tetragonal ordered Sc0.5In0.5N (P4/mmm, no. 123), substitutional O on the N site (next to 2 In and 4 Sc), site fraction 1/16 by PBEsol → cell parameter a 3.213 angstrom, lattice constant c 4.602 angstrom, average distance from the dopant site to its 6 nearest neighbors 2.333 angstrom, ΔV_atom/V_atom 0.088 %
rhombohedral PtTe (R-3m, no. 166), neutral Pt-on-Te antisite defect, cell size N_atoms = 28 by PBEsol → electronic DOS in a window of about ±0.4 eV centered on the Fermi energy 0.485 states/eV per atom
SnBiSbTe4, neutral vacancy on the Te sublattice (next to 3 Bi and 3 Sn) in a sheet, cell size N_atoms = 28 by HSE06@PBE (remark: doubtful) → VBM depth below vacuum 4.54 eV
orthorhombic ordered Cd0.25Zn0.75Se (Pmm2, no. 25), substitutional Br on the Se site (next to 4 Zn), biaxial ε_∥ = +1.2% in (100) ({110} in cubic indices), 1/16 substitution by rev-vdW-DF2 → computed largest gap near E_F 0.628 eV, computed energy of the lowest unoccupied state relative to the highest occupied state 0.000 eV [measured: Cd0.25Zn0.75Se (alloy, F-43m): band gap = 2.46 eV (film, 15 K, photoluminescence)]
rhombohedral YAlO3 (R-3c, no. 167), substitutional Cd on the Al site, site fraction 1/8 by LDA (remark: doubtful: it includes the strain energy of another functional's geometry) → substitution energy E_sub 9.37 eV
rhombohedral CdMgSSe(11-20) surface (R3m, no. 160), film 8.3 angstroms in thickness by LDA → computed smallest valence-to-conduction band gap at the same k-point 2.020 eV
rhombohedral TiHfCN(11-20) surface (R3m, no. 160), film 9.5 angstroms in thickness by r2SCAN+SOC → electronic DOS in a window of about ±0.2 eV centered on the Fermi energy 0.381 states/eV per atom
B1 CsI(001) surface, film 7.8 angstroms in thickness by PBE → surface energy σ 0.09 J/m²
wurtzite AlSb (P63mc), (11-20) surface, 8.7 Å film by WC (remark: doubtful: it includes the strain energy of another functional's geometry) → surface energy σ 0.58 J/m²
fcc Cu by PBEsol → cell parameter a 3.566 angstrom [measured: a = 3.61 Å (cubic)]
monoclinic ordered CdSe0.5Te0.5 (Cm, no. 8), substitutional Sb on the Se site (site 3 of 3), 16.7% Sb-doped by HSE06 (remark: doubtful: the moment doesn't fit the electron count, so bands are partly filled on this k-mesh) → computed largest gap near E_F 0.816 eV, computed energy of the lowest unoccupied state relative to the highest occupied state 0.000 eV, net spin magnetic moment per cell 0.501 μ_B, largest atomic spin magnetic moment 0.113 μ_B
dyscrasite (Ag3Sb) (Pmm2, no. 25), substitutional Mg on the Ag site (site 3 of 3), 16.7% Mg-doped by r2SCAN → electronic DOS in a window of about ±0.4 eV centered on the Fermi energy 0.285 states/eV per atom
orthorhombic Sn2CGe (Pmn21, no. 31), substitutional N on the C site, site fraction 1/8 by MACE-MPA-0 (machine-learned potential) → substitution energy E_sub -0.97 eV
ZrTi3NbN5 (I4mm), S substituting for N (next to 1 Nb and 5 Ti), 10% S by r2SCAN → cell parameter a 3.068 angstrom, lattice constant c 24.65 angstrom, average distance from the dopant site to its 6 nearest neighbors 2.578 angstrom, ΔV_atom/V_atom 11.72 %
ordered Sn0.5Ge0.5S, 2D slab by rev-vdW-DF2 → conduction band minimum below the vacuum level 4.01 eV
ordered Hf0.5Zr0.5O2, (010)-oriented slab, roughly 10 angstroms thick, using the ordered phase's crystallographic axes by rev-vdW-DF2 → VBM depth below vacuum 7.31 eV